{"compound": "rutile TiO2 with 1 Hf for Ti in 8 formula units", "system": "(110) film clamped to the lattice of MoO2, space group Cm, the ideal rutile cell's axes a ≤ b", "method": "r²SCAN+rVV10", "remark": "not checked against measurements; for one orientation of the dopants", "lattice parameter a [Å]": 4.776, "lattice constant b [Å]": 4.776, "c [Å]": 2.781, "Vf.u. [Å^3]": 31.69, "largest deviation of α, β or γ from 90° [degrees]": 2.3}
{"compound": "SrTiO3 in its perovskite form", "system": "(110) film at +1% biaxial strain, space group Cc, pseudocubic axes a ≤ b", "method": "LDA", "remark": "not checked against measurements", "lattice parameter a [Å]": 3.858, "lattice constant b [Å]": 3.858, "c [Å]": 3.892, "Vf.u. [Å^3]": 57.94, "average cation–anion–cation bond angle between linked octahedra [degrees]": 170.2, "largest deviation of α, β or γ from 90° [degrees]": 1.0}
{"compound": "Mg-substituted ZnO in the rocksalt structure (Mg cation-site fraction 50%)", "system": "zero external stress, random alloy modelled by one Zn24Mg24O48 SQS", "method": "LDA", "remark": "not checked against measurements", "lattice parameter a [Å]": 4.188}
{"compound": "wurtzite GaN doped with Ge (12.5% of cation sites), charge-compensated by cation vacancies (4.17% of cation sites)", "system": "zero external stress, random alloy modelled by one Ga40Ge6N48 SQS", "method": "HSE06", "remark": "not checked against measurements", "lattice parameter a [Å]": 3.181, "lattice parameter c [Å]": 5.163}
{"compound": "a random fcc Au0.917Pd0.083 alloy", "method": "r2SCAN", "lattice parameter a [Å]": 4.105, "average Au-Au bond length [Å]": 2.907, "mean Au-Pd bond length [Å]": 2.879, "average Pd-Pd bond length [Å]": 2.915}
{"compound": "layered hexagonal (held flat) GaN with Sc on 50% of the cation sites", "system": "clamped to the wurtzite phase's (0001) plane at +1% biaxial strain, one quasi-random Ga24Sc24N48 cell", "method": "PBEsol", "remark": "not checked against measurements", "lattice parameter a [Å]": 3.414, "lattice parameter c [Å]": 4.632}
{"compound": "rutile-structured TiO2 with 2 gallium substituted for titanium and 1 missing oxygen atom per 8 formula units", "system": "lowest-energy configuration found, (101) film coherently strained to MoO2, space group P1, ideal rutile axes", "method": "r²SCAN+rVV10", "remark": "not checked against measurements; for one orientation of the dopants", "lattice parameter a [Å]": 4.610, "lattice constant b [Å]": 4.849, "c [Å]": 2.941, "Vf.u. [Å^3]": 32.81, "largest deviation of α, β or γ from 90° [degrees]": 2.6}
{"compound": "Al0.75Sc0.25N:B (8.33 cat%), layered hexagonal structure with the layers fixed flat", "system": "Al32Sc12B4N48 SQS supercell, one configuration, coherent with wurtzite (0001) at -1% biaxial strain", "method": "r2SCAN", "remark": "not checked against measurements", "lattice parameter a [Å]": 3.178, "lattice parameter c [Å]": 4.643}
{"compound": "Li2PdGa", "space_group": "F-43m", "method": "RPBE", "lattice parameter a [Å]": 6.1758}
{"compound": "wurtzite AlN with 4.17% Ca on the cation sublattice and 4.17% O on the anion sublattice", "system": "zero external stress, random alloy modelled by one Al46Ca2N46O2 SQS", "method": "r²SCAN+rVV10", "remark": "not checked against measurements", "lattice parameter a [Å]": 3.129, "lattice parameter c [Å]": 4.991}
{"compound": "Lu-substituted Al0.83Sc0.17N in the rocksalt structure (Lu cation-site fraction 2.08%)", "system": "zero external stress, random alloy modelled by one Al39Sc8LuN48 SQS", "method": "r²SCAN+rVV10", "remark": "not checked against measurements", "lattice parameter a [Å]": 4.146}
{"compound": "(Ga + Ta)-doped rutile TiO2 (16-f.u. cell, Ti sites substituted with 1 Ga and 1 Ta)", "system": "lowest arrangement found, stress-free, space group Fmmm, the ideal rutile cell's axes a ≤ b", "method": "r²SCAN+rVV10", "remark": "not checked against measurements", "lattice parameter a [Å]": 4.592, "lattice constant b [Å]": 4.592, "c [Å]": 2.960, "Vf.u. [Å^3]": 31.20, "largest deviation of α, β or γ from 90° [degrees]": 0.1}
{"compound": "BaGe", "space_group": "#63", "system": "with b the longest axis and c the shortest", "method": "PBEsol", "lattice parameter a [Å]": 4.981, "lattice constant b [Å]": 11.975, "c [Å]": 4.234, "measured": "a = 5.062, b = 11.954, c = 4.301 Å (X-ray diffraction, on the paper's own axes)"}
{"compound": "Al0.75Sc0.25N (wurtzite), Y content 8.33% of cation sites", "system": "(0001) film, +3% biaxial strain, one Al32Sc12Y4N48 SQS", "method": "r2SCAN", "remark": "not checked against measurements", "lattice parameter a [Å]": 3.385, "lattice parameter c [Å]": 4.865}
{"compound": "zinc blende GaN doped with 45.8% Sc on the cation sites", "system": "zero external stress, random alloy modelled by one Ga26Sc22N48 SQS", "method": "r²SCAN+rVV10", "lattice parameter a [Å]": 4.661}
{"compound": "AlN (wurtzite), Sc content 41.7% of cation sites", "system": "(0001) film, -1% biaxial strain, one Al28Sc20N48 SQS", "method": "PBEsol", "remark": "not checked against measurements", "lattice parameter a [Å]": 3.285, "lattice parameter c [Å]": 5.018}
{"compound": "Al0.75Sc0.25N (wurtzite), B content 4.17% of cation sites", "system": "zero external stress, random alloy modelled by one Al34Sc12B2N48 SQS", "method": "r²SCAN+rVV10", "remark": "not checked against measurements", "lattice parameter a [Å]": 3.201, "lattice parameter c [Å]": 4.960}
{"compound": "wurtzite AlN co-doped with Be (25% of cation sites) and Sn (25% of cation sites)", "system": "zero external stress, random alloy modelled by one Al24Be12Sn12N48 SQS", "method": "PBEsol", "remark": "not checked against measurements", "lattice parameter a [Å]": 3.146, "lattice parameter c [Å]": 5.040}
{"compound": "Zr5Sn3N", "space_group": "P63/mcm", "method": "r2SCAN", "lattice parameter a [Å]": 8.450, "c [Å]": 5.783}
{"compound": "zinc blende Ga0.75Sc0.25N doped with 16.7% In on the cation sites", "system": "zero external stress, random alloy modelled by one Ga28Sc12In8N48 SQS", "method": "r2SCAN", "remark": "not checked against measurements", "lattice parameter a [Å]": 4.674}
{"compound": "anatase-phase TiO2 in which zirconium replaces 1 of the titanium atoms in 8 formula units", "system": "fully optimized at 0 GPa, space group P-42m, anatase prototype axes, a ≤ b", "method": "r²SCAN+rVV10", "remark": "not checked against measurements", "lattice parameter a [Å]": 3.801, "lattice constant b [Å]": 3.801, "c [Å]": 9.701, "Vf.u. [Å^3]": 35.04}
{"compound": "flat-layered hexagonal phase of GaN, with out-of-plane buckling not allowed", "system": "in-plane cell vectors of the wurtzite phase's (0001) plane scaled by -3% biaxial strain", "method": "r²SCAN+rVV10", "remark": "not checked against measurements", "lattice parameter a [Å]": 3.081, "lattice parameter c [Å]": 5.868}
{"compound": "polar orthorhombic ZrO2 (space group 29) with a cation-site Ce fraction of 6.25%", "system": "zero external stress, random alloy modelled by one Zr30Ce2O64 SQS", "method": "HSE06", "remark": "not checked against measurements", "lattice parameter a [Å]": 5.287, "b [Å]": 5.082, "lattice parameter c [Å]": 5.109}
{"compound": "ScOs2", "space_group": "P63/mmc", "method": "PBEsol", "lattice parameter a [Å]": 5.1607, "c [Å]": 8.466, "measured": "a = 5.188, c = 8.505 Å (MgZn2 type (C14))"}